Simulation summary

Formula  Space group  System  lab value  Method  Result
AgNbZr₂  P4/mmm  -  -  r²SCAN  volume 20.3 Å³ per atom
Zn₃Pt₂La  P6/mmm  in the unit cell of SrPt₂Zn₃  -  HSE06  density of states within about 0.2 eV of the Fermi level 0.389 states/eV per atom
Ga₂PAs  P3m1  biaxial ε_∥ = +1%, (0001) plane  unstrained Ga2PAs (alloy, F-43m): band gap = 2.0 eV (300 K)  r2SCANh  calculated band gap 1.62 eV
B20 MnSi  P213  +1.5% biaxial strain in the (001) plane  unstrained MnSi (P213): band gap = 0 eV (a metal, no gap)  PBEsol+DMFT  calculated band gap 0.00 eV
NbSnPb₂O₆  R3m  -  -  HSE06  density of states within about 0.2 eV of the Fermi level 0.190 states/eV per atom; elastic constant C11 129.9 GPa; elastic constant C12 72.52 GPa; elastic constant C13 7.48 GPa; elastic constant C33 57.08 GPa; elastic constant C44 12.48 GPa
InHg₂KSe₄  I222  strained +3% in shear between [100] and [010]  -  HSE06  calculated band gap 2.22 eV
TaAgNi2  I4/mmm  -  -  PBEsol  density of states within about 0.2 eV of the Fermi level 0.935 states/eV per atom; mean Fermi velocity 2.189 10⁵ m/s; shear modulus (Hill average) 49.85 GPa; Young's modulus (Hill average) 138.7 GPa; elastic constant C11 272.3 GPa; elastic constant C12 158.5 GPa
TaAuAl  P63/mmc  -  -  r²SCAN  density of states within about 0.2 eV of the Fermi level 0.577 states/eV per atom